When As2 In5 P1 Sb2 (space group Imm2) is calculated with hybrid DFT (HSE06), the volume is 30 Å3/atom.

We ran DFT (r2SCAN) on magnesium chromate (MgCrO4) (space group Cmcm) and found that its volume is 12 Å3/atom. Experiment gives it a volume of 11.78 Å³/atom (diffraction).

When Fr2Li3I2Br3 (space group C2/m) is calculated with PET-MAD-S 1.6 (machine-learned potential), the volume is 35 Å3/atom.

We ran DFT (LDA) on Ag1 Ni1 Zr2 (space group Fm-3m) and found that its volume is 17 Å3/atom.